Simulation summary

compound & space group & case & method & remark & result & expt. \\
\hline
In₂GaAlO₆ & R3 & - & SevenNet-l3i5 (machine-learned potential) & - & G_VRH 77.22 GPa; Young's modulus E in the Hill approximation 202.7 GPa; C11 311.9 GPa; C12 144.3 GPa; C13 109.6 GPa; C33 280.5 GPa & - \\
Re₂AlB₂ & Cmmm & - & PBE & - & density of states N(E) averaged over approximately E_F ± 0.2 eV 0.302 states/eV per atom & - \\
LaHg & P4/mmm & (001) biaxial strain, ε_∥ = +3% & PBEsol & - & cell length a 3.957 angstrom; cell parameter along the c axis 3.667 angstrom & - \\
CoCu & P-6m2 & (11-20) surface, 8.6 Å film & PBE & doubtful: it includes the strain energy of another functional's geometry & γ_surf 2.35 J m⁻² & - \\
Ba2SrTi3O9 & P4mm & neutral Ti vacancy (site 2 of 3), 30-atom cell & LDA & - & mean outward displacement of first-shell atoms from the defect site 0.117 angstrom; largest displacement of a host atom 0.201 angstrom & - \\
Bi₃SbSe₂Te₄ & Cm & (010) face, 8.6 Å thick & LDA & - & ionization energy 4.70 eV & - \\
fluorite-type FeSi₂ & - & (111) face, 6.2 Å thick & RPBE & - & density of states N(E) averaged over approximately E_F ± 0.2 eV 0.784 states/eV per atom; max. atomic spin moment m_s 0.000 Bohr magnetons & - \\
Cs2GeCS & P-6m2 & - & PET-OMAD-S (machine-learned potential) & - & formation energy per atom 0.27 eV per atom & - \\
ordered Ge₀.₅Si₀.₅O₂ & P2₁ & (001) face, 21.4 Å thick & PBE+D3(BJ) & - & computed energy gap 2.54 eV & - \\
NbVN₂ & P6̄m2 & - & WC & - & density of states N(E) averaged over approximately E_F ± 0.4 eV 0.225 states/eV per atom & - \\
TaNb3 & Fm-3m & (110) surface, 4.6 Å film & PBEsol & - & mean nearest-neighbour distance 2.683 angstrom; separation of the film's two opposite outermost atomic planes 2.190 angstrom; shortest interatomic contact 2.681 angstrom & - \\
Na₂Te & Pnma & substitutional P on the Te site, site fraction 1/8 & PBE & - & computed largest gap near E_F 1.245 eV; computed E_LUMO − E_HOMO 0.000 eV & - \\
ZnSe & - & neutral vacant Zn site, Se-rich limit, 32-atom supercell & PBEsol & - & energy of formation 1.87 eV & - \\
Sr2NiWO6 & I4/m & - & PBE & doubtful & max. atomic spin moment m_s 1.575 Bohr magnetons & ordered moment = 1.9 μB (for Ni, give or take 0.2, at 1.5 K, by neutron diffraction, on a powder) \\
MoSeTe & P6₃mc & freestanding sheet, 2-layer stack & PBE & doubtful & electron affinity (EA) 4.73 eV & - \\
MoWHO₅ & Cm & two solute atoms near each other & PBE+rVV10L+U & doubtful: it includes the strain energy of another functional's geometry & E_int of the pair (< 0 for attraction) -0.028 eV & - \\